Compound  Space group  Case  Theory  Remark  Computed minimum vertical band gap [eV]  experimental value
hexagonal cadmium(II) telluride  -  -  WC  -  0.650  CdTe (P63mc): band gap 1.47 eV (film, UV-Vis absorption)
rock-salt magnesium sulphide  -  biaxially strained by +3% in the (001) plane, cell otherwise fixed  BLYP+D3  -  3.189  -
Sc2Se2Te  -  sheet, +1.2% biaxial strain in its plane  HSEsol  -  2.341  -
Cs2CdTe2O6  No. 166  -  DFT-LDA  -  3.666  -
AlB3N2P2  No. 187  -  GFN1-xTB (tight binding)  doubtful: the gap is so narrow that the bands may be crossed or inverted  0.328  -
Na3VAs2Cl2  No. 42  at p = 2 GPa  GW (G₀W₀@PBE)  -  1.403  -
MgZnO2  No. 166  under biaxial strain of -1.2% in the (0001) plane  DFT (PBEsol)  -  2.957  MgZnO2 (alloy, P63mc): band gap 4.5 eV (film)
CdZn2S3  No. 156  lattice fixed to that of MgZn2S3  HSE06@PBE  -  2.688  -
MgZnPI  -  two-dimensional crystal, in-plane uniaxial ε = +2%, ⊥ shortest lattice translation  HSE06@PBE  -  1.876  -
Ca3BAsO3  P63/mmc  -  optB88-vdW  -  2.276  -
W3MoS8  P-6m2  -0.5% uniaxial strain along [1-100]  PBE+D3(BJ)  -  1.520  Mo0.25W0.75S2 (alloy, P63/mmc): optical gap 1.9 eV (1 layer, reflectance contrast at room temperature)
Ge4TeSe3  No. 160  -  DFT (PBE)  -  0.349  -
Ga2AlN3  No. 186  strained +3.38% in shear between [0001] and [11-20]  WC  -  2.400  Ga2AlN3 (alloy, P63mc): band gap 4.09 eV (film, photoluminescence peak)
CsKAgScCl6  No. 216  -  optB88-vdW  -  3.241  -
WZ indium(III) phosphide  -  under biaxial strain of -1% in the (11-20) plane  HSE06@PBE  -  1.477  InP (P63mc): band gap 1.42 eV (nanostructure, 300 K, photoluminescence)
BaPbSn2O6  No. 123  -  HSE06@PBE  -  3.597  -